First-principles data

Calculations on SiSn (space group Cm, No. 8) ((001) in-plane biaxial strain of -1.5%) with r2SCAN yield a volume of 26.4 Å³ per atom.
Calculations on SrTi2SnO6 (space group P4/mmm, No. 123) with HSE03 yield a calculated smallest direct gap of 2.459 eV.
With MACE-MPA-0 (machine-learned potential), we obtain for V2AsPO8 (space group I-4, No. 82) (remark: without LO-TO splitting) a highest zone-center phonon of 1070 cm⁻¹.
With SevenNet-l3i5 (machine-learned potential), we obtain for HfV3N4 (space group P4/mmm, No. 123) a volume of 9.6 Å³ per atom.
With r2SCAN, we obtain for LiTiWO5 (space group Amm2, No. 38) (remark: doubtful) a density of states within about 0.4 eV of the Fermi level of 0.287 states/eV per atom.
Calculations on a sheet of Ga2SeS (-1% biaxial strain in its plane) with HSE03 (remark: doubtful) yield an ionization energy of 6.55 eV.
As measured, GaAlO3 (alloy, R-3c) has a band gap of 6.45 eV (film, XPS energy-loss onset). Calculations on GaAlO3 (space group R3c, No. 161) with GW (G0W0@PBE) yield a calculated band gap of 6.16 eV.
With LDA, we obtain for Si5GeP8 (space group Cc, No. 9) a volume of 19.7 Å³ per atom.
As measured, unstrained CrO3 (Ama2) has an optical gap of 2.0 eV (crystalline). Calculations on CrO3 (space group Ama2) (+0.75% uniaxial strain along [001]) with HSE06 (remark: doubtful: the step to a band edge, which was taken from another method's bands, may not hold here) yield a calculated band gap of 3.24 eV.
With PBE+D3(BJ)+U, we obtain for a 2D slab of MgSn5O6 a calculated band gap of 2.75 eV.
Calculations on h-boron nitride with LDA (remark: doubtful) yield a hole mass (harmonic mean over directions) of 0.921 m_e.
With PBE, we obtain for zinc metastannate (space group C2/m, No. 12) ((100) in-plane biaxial strain of -0.8%) a longest distance from Zn to its first shell of neighbours of 2.053 Å and a strain normal to the (100) plane of 0.908 %.
Calculations on Na3As-type sodium antimonide with PET-OMat-S (machine-learned potential) yield a lowest optical phonon at the zone centre (negative if imaginary) of 41.42 cm⁻¹.
Measurements on Te (P3121) find a volume of 33.94 Å³/atom (diffraction). Calculations on tellurium (space group Pm-3m, No. 221) (initialized in the C2/m phase) with r2SCAN+D4 yield a volume of 31.9 Å³ per atom.
With MACE-MPA-0 (machine-learned potential), we obtain for Sn3GeSi2N8 (space group Pm) (-1.5% biaxial strain in the (001) plane) a volume of 13.7 Å³ per atom.
With HSEsol, we obtain for NaGeNO (space group Pca2_1, No. 29) (+4.5% shear deformation between [001] and [010]) a calculated smallest direct gap of 4.402 eV.